Calculated properties

| Crystal | Space group | Functional | Remark | Result | measured |
|---|---|---|---|---|---|
| HgTi | P4/mmm | r2SCAN | - | density 11.12 g/cm3; formation energy with respect to competing phases -30 meV/atom; E_coh per atom 2.70 eV atom⁻¹; electronic density of states at the Fermi level N(E_F) 0.59 per eV per atom | - |
| AuKPt | Cmcm | r2SCAN | - | density 11.37 g/cm3; formation energy with respect to competing phases 33 meV/atom; E_coh per atom 3.59 eV atom⁻¹; electronic density of states at the Fermi level N(E_F) 0.24 per eV per atom | - |
| In₃NbTe₄ | I4̄3m | HSE06 | - | computed bandgap 1.47 eV | - |
| CsNaTe | P4/nmm | HSEsol | - | computed bandgap 2.83 eV | - |
| bowieite (Rh₂S₃) | - | r2SCAN | - | density 6.37 g/cm3; formation energy with respect to competing phases -22 meV/atom; E_coh per atom 4.57 eV atom⁻¹ | density 6.4 g/cm³ (orthorhombic), cohesive energy 4.61 eV per atom |
| HNa | P6₃/mmc | PBE | - | bulk elastic modulus 19 GPa | HNa (Fm-3m): bulk modulus 19.4 GPa (powder, high-pressure X-ray diffraction) |
| As₃Be₂CsGe | Ama2 | r2SCAN | - | shear modulus μ 41 GPa; modulus of elasticity in tension 100 GPa | - |
| Ga₂O₄Pb | Ama2 | r2SCAN+rVV10 | - | computed bandgap 3.65 eV | - |
| BaCuScSe₃ | Cmcm | vdW-DF3-opt2 | - | enthalpy of formation -1.56 eV atom⁻¹ | - |
| FMnO₃Ta | Pmn2₁ | r2SCAN+U | - | density 6.86 g/cm3; formation energy with respect to competing phases 40 meV/atom | - |
| As₄Cr₄Ni₃Pd | Pm | r2SCAN | - | mean atomic volume 14.0 A^3/atom | - |
| Ba₂BiO₆Sc | Fm3̄m | DD-RSH-CAM with spin-orbit coupling | - | computed difference between the lowest direct and fundamental band gaps (E_dir − E_g) in DD-RSH-CAM 0.00 eV | - |
| B2 CdY | - | derived from the RPA on formation and cohesion (on PBEsol's orbitals) | - | RPA-calculated compound formation energy ΔE_f per Cd -0.81 eV | - |
| O₈P₂SiSr | C2/m | r2SCAN | - | magnetization M 0.00 μB/atom | - |
| Ni₃ScTh₆ | P6₃mc | LDA | - | mean atomic volume 23.5 A^3/atom | - |
| CuRb₂Sb | Cmcm | r2SCAN | - | mean atomic volume 36.3 A^3/atom | - |
| PaPtSn | P6̄2m | r2SCAN | - | magnetization M 0.38 μB/atom | - |
| Mn₃ReTi₂ | P6₃/mmc | r2SCAN | - | mean atomic volume 14.2 A^3/atom | - |
| SrS | Pm-3m | r2SCAN | - | enthalpy of formation -2.16 eV atom⁻¹ | SrS (Fm-3m): formation enthalpy -108.3 kcal/mol (298 K) |
| gamma-FeNaO₂ | - | PBE | - | site magnetic moment (max.) 3.24 μ_B; saturation magnetisation μ_0M_s 0.00 T; energetic preference for ferromagnetism over the lowest-lying alternative ordering -610 meV per magnetic atom | FeNaO2 (R-3m): saturation moment per atom 1.25 μB (in a saturating field, pulsed-field magnetization to 25 T); FeNaO2 (β, Pna21): ordered moment 4.2 μB (for Fe, 290 K) |
| C₃Lu₂N₆ | P6/mmm | r2SCAN+D3 | - | magnetization M 0.00 μB/atom | - |
| GeHfO₄ | I4₁/amd | PBE | - | magnetization M 0.00 μB/atom | - |
| YOs2 | Fd-3m | r2SCAN | - | density 14.51 g/cm3; E_coh per atom 7.07 eV atom⁻¹; electronic density of states at the Fermi level N(E_F) 1.046 per eV per atom | - |
| BiLiSr | Pnma | HSE06 | - | computed minimum vertical gap between the valence and conduction bands 1.08 eV | - |
| FeWN2 | P63/mmc | r2SCAN | - | site magnetic moment (max.) 3.41 μ_B; saturation magnetisation μ_0M_s 1.19 T; unsigned degree of spin polarisation at E_F 100 %; energetic preference for ferromagnetism over the lowest-lying alternative ordering 9 meV per magnetic atom | - |
| Ac₃Fe₄LaO₁₂ | P4₂/nmc | r2SCAN+U | - | computed bandgap 2.77 eV | - |
| CoI6 | I41/a | r2SCAN+U | - | site magnetic moment (max.) 2.59 μ_B; saturation magnetisation μ_0M_s 0.00 T; energetic preference for ferromagnetism over the lowest-lying alternative ordering -1 meV per magnetic atom | - |
| AgCaCrF₆ | P3̄1c | r2SCAN+U | the magnetic order is undecided | site magnetic moment (max.) 2.42 μ_B; saturation magnetisation μ_0M_s 0.28 T; energetic preference for ferromagnetism over the lowest-lying alternative ordering 0.0 meV per magnetic atom | - |
| B₈CaN₄O₇ | P1 | r2SCAN | - | shear modulus μ 44 GPa; modulus of elasticity in tension 113 GPa | - |
| CGd₄N₄Th | I4/mmm | r2SCAN | - | mean atomic volume 16.2 A^3/atom | - |
| CsLaO₆Tc₂ | Fm3̄m | r2SCAN+rVV10 | - | magnetization M 0.00 μB/atom | - |
| Li2FeSiO4 | I-42m | r2SCAN+U | - | enthalpy of formation -2.48 eV atom⁻¹ | - |